DFT results

In2SnGeS4 (space group P2/m) was studied in HSE06, where its theoretical band gap equals 0.00 eV. Within r2SCAN, AlN (space group Fm-3m) (10 GPa) is found to have a theoretical smallest direct gap of 7.140 eV. In experiments on AlN (F-43m), the smallest direct gap is 5.93 eV (film, spectroscopic ellipsometry).